First-principles data

[r²SCAN] orthorhombic GeZr2SiO8 (No. 44): density = 5.329 g/cm³, mean distance to the nearest neighbour = 1.869 Å, lattice constant a = 6.476 Å, lattice constant b = 6.544 Å, lattice constant c = 12.09 Å
[GFN1-xTB (tight binding)] cubic tungsten(VI) sulfide (No. 221): volume = 25.4 Å³/atom
[MACE-MPA-0 (machine-learned potential)] cuprite red copper oxide: bulk modulus = 115 GPa [measured: bulk modulus = 110 GPa (cuprite, low-temperature limit)]
[GGA-PBEsol] cubic AuIrTi6 (No. 200): density of states within about 0.2 eV of the Fermi level = 1.226 states/eV per atom
[r²SCAN] trigonal TaSi5C6 (No. 156), -2.4% (11-20) biaxial strain, out-of-plane dimension fixed: mean distance to the nearest neighbour = 1.871 Å, shortest distance from Si to its first shell of neighbours = 1.844 Å, longest distance from Si to its first shell of neighbours = 1.880 Å
[GGA-PBEsol] tetragonal dimolybdenum nitride (No. 141), +3% (001) biaxial strain: volume = 12.1 Å³/atom [measured: unstrained Mo2N (I41/amd): volume = 11.76 Å³/atom (diffraction)]
[PET-OMAD-S (machine-learned potential)] orthorhombic AlGa4Sb5 (No. 44): formation energy = -0.12 eV/atom
[r²SCAN] cubic In4CdZnO8 (No. 216): lattice constant a = 9.091 Å, density = 6.762 g/cm³, mean distance to the nearest neighbour = 2.131 Å
[PET-OMat-S (machine-learned potential)] TiTaWSi6 (P2), -1.5% uniaxial strain along [001]: energy relative to the unstrained cell = 3.376 meV/atom, uniaxial stress, positive in tension = -5.223 GPa
[rSCAN] osbornite (titanium(III) nitride): volume = 9.5 Å³/atom [measured: volume = 9.51 Å³/atom (diffraction)]
[DFT-LDA] trigonal Ta2Zn4O9 (No. 165), +3% (10-10) biaxial strain, out-of-plane dimension fixed (remark: doubtful): hole mass (harmonic mean over directions) = 1.512 m_e, energy relative to the unstrained cell = 21.93 meV/atom
[revTPSS] orthorhombic RuTiPb2O6 (No. 25), at the lattice parameters of Ba2TiRuO6: calculated band gap = 0.00 eV
[PW91] monoclinic AlGa2As3 (No. 8), ordered, space group Cm, 44% unlike pairs (remark: doubtful: it includes the strain energy of another functional's geometry): energy relative to the Cm order with 50% unlike pairs = -0.351 meV/atom
[r²SCAN] Mg2TlAl (F-43m) (remark: doubtful): mean Fermi velocity = 9.280 10⁵ m/s
[PET-OMAD-S (machine-learned potential)] rhombohedral SnMg4SeTe4 (No. 160): volume = 25.8 Å³/atom
[GGA-PBE] CuSnO2, sheet, in-plane uniaxial ε = +2.4%, ⊥ shortest lattice translation: mean distance to the nearest neighbour = 2.030 Å, height between the outermost atoms = 1.518 Å, shortest distance from O to its first shell of neighbours = 1.939 Å, longest distance from O to its first shell of neighbours = 1.994 Å, transverse strain in the plane = -1.092 %
[r²SCAN] trigonal Al3As2P (No. 156): volume = 22.0 Å³/atom
[LDA (VWN)] La2GeBr2 (R-3m): electron effective mass = 0.34 m_e
[GGA-PBE] tetragonal Ir2GdKSe6 (No. 123), at the lattice parameters of KGdIr2S6: mean distance to the nearest neighbour = 2.518 Å, mean distance from the Se site to its 2 nearest neighbours = 2.422 Å
[HSE] rhombohedral HfLi8O6 (No. 148): calculated smallest direct gap = 7.481 eV
[PBE+rVV10L] trigonal SnPdAg2 (No. 156) (remark: doubtful): mean Fermi velocity = 7.938 10⁵ m/s
[GGA-PBE] orthorhombic SnGaCuAg5 (No. 25): volume = 17.7 Å³/atom
[MACE-MPA-0 (machine-learned potential)] orthorhombic WSnO5 (No. 26), -2% [001] uniaxial strain: energy relative to the unstrained cell = 0.633 meV/atom, uniaxial stress, positive in tension = -0.554 GPa
[r²SCAN] tetragonal Pd3Ru3Sc2C2 (No. 115): density of states within about 0.2 eV of the Fermi level = 0.516 states/eV per atom